1. RbYTe$_{2}$O$_{6}$ in Pnma: optB86b-vdW a 13.594 Å, cell parameter along the b axis 6.113 Å, unit cell dimension c 8.443 Å [expt.: a = 13.728, b = 6.041, c = 8.632 Å (298 K, diffraction, on the paper's own axes)]
2. full-Heusler SnHfNi$_{2}$: rev-vdW-DF2 mean atomic volume 15 Å³ per atom [expt.: volume = 15.19 Å³/atom (diffraction)]
3. rhombohedral SbI3 in R-3: AM05 (remark: it relaxed far from the starting structure) enthalpy of formation -0.3 eV/atom [expt.: formation enthalpy = -100 kJ/mol (298 K)]
4. Ruddlesden–Popper Ti$_{2}$Sr$_{3}$O$_{7}$ in I4/mmm: r2SCAN+rVV10 enthalpy of formation -3.5 eV/atom